{"formula": "Sr2PtAuZn2Si4", "sg": "C222", "xc": "LDA", "remark": "doubtful: it includes the strain energy of another functional's geometry", "mixing energy relative to SrAuZnSi2 and SrPtZnSi2 in the I-4m2 structure [meV atom⁻¹]": -5.028}
{"formula": "intermetallic Ir2Hg5", "sg": "C2/m", "xc": "vdW-DF3-opt2", "near-Fermi-level density of states (DOS, window half-width ≈ 0.2 eV) [states/eV per atom]": 0.629}
{"formula": "ThLaN2I", "sg": "P21/m", "case": "under 2 GPa", "xc": "MACE-MPA-0 (machine-learned potential)", "cell volume per atom [Å³/atom]": 25.0}
{"formula": "VRb2I3F", "sg": "Immm", "xc": "HSE", "formation enthalpy [eV per atom]": -1.82}
{"formula": "intermetallic Ti2WAl", "sg": "Fm-3m", "xc": "GGA-PBEsol", "near-Fermi-level density of states (DOS, window half-width ≈ 0.2 eV) [states/eV per atom]": 0.697, "mean magnitude of the group velocity on the Fermi surface [10⁵ m/s]": 3.178, "direction-averaged Drude plasma frequency [eV]": 3.571, "mean ρ0 × λ over crystal directions [10⁻¹⁶ Ω m²]": 12.06}
{"formula": "gamma-TiCu", "sg": "P4/nmm", "case": "+4.5% shear strain between [100] and [001]", "xc": "EAM (force field)", "min. optical phonon freq. at Γ (imag. as negative) [cm⁻¹]": 162.1}
{"formula": "In5P4As", "sg": "I-4m2", "xc": "mTASK", "CBM effective mass [m_e]": 0.09}
{"formula": "MgZn4Se2Te3", "sg": "R3m", "xc": "PET-OMat-S (machine-learned potential)", "formation enthalpy [eV per atom]": -0.61}
{"formula": "barium palladium gold phosphide (Ba2PdAuP2)", "sg": "P-6m2", "case": "under 6 GPa", "xc": "GGA-PBEsol", "remark": "without LO-TO splitting", "highest optical phonon frequency at Γ [cm⁻¹]": 303}
{"formula": "Ba5Sb2OTe", "sg": "P4/mmm", "case": "lattice parameters set to Ba5Sb2OSe values", "xc": "HSE", "remark": "without LO-TO splitting", "highest optical phonon frequency at Γ [cm⁻¹]": 236}
{"formula": "SbP3", "sg": "R3", "xc": "GGA-PBEsol", "cell volume per atom [Å³/atom]": 21.5}
{"formula": "tungsten vanadium carbide (WV4C5)", "sg": "P-6m2", "xc": "GGA-PBEsol", "formation enthalpy [eV per atom]": -0.18}
{"formula": "intermetallic Pd2In3", "sg": "P-3m1", "xc": "r²SCAN", "formation enthalpy [eV per atom]": -0.56, "observed": "formation enthalpy = -285 kJ/mol (300 K, high-temperature direct drop calorimetry)"}
{"formula": "potassium sodium gold fluoride (K2NaAuF6)", "sg": "Fm-3m", "xc": "WC", "remark": "doubtful: a missing or small moment may come from starting with too little spin, or none", "near-Fermi-level density of states (DOS, window half-width ≈ 0.2 eV) [states/eV per atom]": 0.895}
{"formula": "ZnMgCsBO3Br2", "sg": "R3", "xc": "LDA+U", "cell volume per atom [Å³/atom]": 23.4}
{"formula": "lanthanum palladium arsenide (LaPdAs2)", "sg": "R-3m", "xc": "GGA-PBEsol", "near-Fermi-level density of states (DOS, window half-width ≈ 0.2 eV) [states/eV per atom]": 0.629, "mean magnitude of the group velocity on the Fermi surface [10⁵ m/s]": 3.483, "shear modulus (VRH average) [GPa]": 28.41, "aggregate Young's modulus Y (VRH) [GPa]": 77.76, "stiffness matrix element C11 [GPa]": 160.3, "stiffness matrix element C12 [GPa]": 78.57}